DFT results

Calculations on 2H-SiC (P63mc) (+0.8% biaxial strain in the (11-20) plane) with MACE-MPA-0 (machine-learned potential) yield a V/N of 10.8 Å3/atom. Experimentally, unstrained SiC (P63mc) has a volume of 10.34 Å³/atom (diffraction). Calculations on Cu (Fm-3m) (at 1.5 GPa) with GFN1-xTB (tight binding) yield a V/N of 13.7 Å3/atom. Experiment gives Cu (Fm-3m) at ambient pressure a volume of 11.83 Å³/atom (diffraction). With PBE, we obtain for CdPd (P-6m2) a V/N of 17.9 Å3/atom. As measured, CdPd (P4/mmm) has a volume of 16.64 Å³/atom (diffraction). With PET-OMAD-S (machine-learned potential), we obtain for B1 PbS (+2% isotropic strain within the (001) plane) a V/N of 26.7 Å3/atom. As measured, unstrained PbS (Fm-3m) has a volume of 25.91 Å³/atom (150 K, diffraction). Calculations on rutile-type RuO2 (-1.5% isotropic strain within the (001) plane) with PBE yield a V/N of 10.5 Å3/atom. Measurements on unstrained RuO2 (P42/mnm) find a volume of 10.46 Å³/atom (diffraction). With PET-MAD-S 1.6 (machine-learned potential), we obtain for ordered WGe0.5Si0.5 (P-6m2, No. 187) a V/N of 15.4 Å3/atom. With PBEsol, we obtain for 9R Li a V/N of 20.1 Å3/atom. Measurements on it find a volume of 21.06 Å³/atom (20 K, diffraction). With PBE, we obtain for Ca2ZnN2 (I4/mmm, No. 139) a V/N of 16.3 Å3/atom. In the lab, it shows a volume of 16.26 Å³/atom (diffraction). Calculations on hexagonal Ag2O (P-3m1, No. 164) with r²SCAN yield a V/N of 14.2 Å3/atom. Experiment gives Ag2O (Pn-3m) a volume of 17.98 Å³/atom (diffraction). Calculations on α-NiS (P6_3/mmc, No. 194) with vdW-DF2 yield a V/N of 15.1 Å3/atom. When it is measured, the volume is 13.71 Å³/atom (300 K, diffraction). Calculations on rock-salt TiC (+1.2% isotropic strain within the (001) plane) with MACE-MPA-0 (machine-learned potential) yield a V/N of 10.4 Å3/atom. Measurements on unstrained TiC (Fm-3m) find a volume of 10.13 Å³/atom (diffraction). Calculations on RhAl3 (Pm-3m, No. 221) with r²SCAN yield a V/N of 14.2 Å3/atom.